In$_{3}$Ga$_{2}$NiLu$_{3}$ in P$\bar{6}$2m, hexagonal / DFT (PBEsol) / volume: 19.9 Å³/atom
Sc6Zn6SnSi2 in C2/m / DFT (PBEsol) / volume: 17.2 Å³/atom
MgAg2SnTe2Se2 in Fmm2 / DFT (PBEsol) / volume: 29.6 Å³/atom
Zn$_{2}$Pt$_{3}$ in R$\bar{3}$m, rhombohedral / r2SCAN meta-GGA / volume: 14.6 Å³/atom
CaRhSn2 in Cmcm / r2SCAN meta-GGA / volume: 22.2 Å³/atom
GeIn$_{2}$Te$_{4}$ in C2/m, monoclinic / r²SCAN+rVV10 / volume: 30.1 Å³/atom
CaTiN2 in Pmmn / r²SCAN+rVV10 / volume: 13.2 Å³/atom; vs measured: volume 13.41 Å³/atom (293 K, diffraction)
Al$_{5}$Cu$_{3}$Co in I$\bar{4}$m2, tetragonal / DFT (PBEsol) / volume: 15.0 Å³/atom
AlW$_{2}$NbN$_{4}$ in P3m1, trigonal / r2SCAN meta-GGA / volume: 11.7 Å³/atom
ScHg2RbTe4 in #23 / r2SCAN meta-GGA / volume: 40.0 Å³/atom
Al$_{2}$SiS in I$\bar{4}$2d, tetragonal / r²SCAN+D4 / volume: 21.4 Å³/atom
RaO in Fm-3m / HSE06 hybrid DFT / volume: 23.3 Å³/atom
GaCd$_{2}$AuO$_{4}$ in Aem2, orthorhombic / DFT (PBEsol) / volume: 14.9 Å³/atom
Bi$_{2}$Sr$_{3}$ in P$\bar{3}$m1, trigonal / r2SCAN meta-GGA / volume: 40.9 Å³/atom
V$_{2}$WNbS$_{5}$Te$_{3}$ in Pm, monoclinic / DFT-LDA (remark: doubtful) / volume: 19.6 Å³/atom
Ga$_{5}$Al$_{3}$C$_{6}$ in Pm, monoclinic / r2SCAN meta-GGA (remark: doubtful: two programs disagree under PBEsol) / volume: 12.0 Å³/atom
Sn$_{5}$AlZn$_{6}$Zr$_{4}$ in Fmmm, orthorhombic / DFT (PBEsol) / volume: 18.6 Å³/atom
NbTaAs$_{4}$ in P1, triclinic / r2SCAN meta-GGA / volume: 18.1 Å³/atom
Mg2Ir2LiZn3 in C222 / PET-OMAD-S (machine-learned potential) / volume: 14.2 Å³/atom
BiKSSe in R3m, rhombohedral / r2SCAN meta-GGA / volume: 28.9 Å³/atom
Sc2InGaO6 in R-3 / r2SCAN meta-GGA / volume: 12.1 Å³/atom
cubic perovskite PbRbBr$_{3}$ / PET-OMAD-S (machine-learned potential) / volume: 40.3 Å³/atom
Al$_{3}$SbAs$_{2}$ in Cmcm, orthorhombic / OFR2 / volume: 19.7 Å³/atom
KBr3 in P-1 / r2SCAN meta-GGA / volume: 38.1 Å³/atom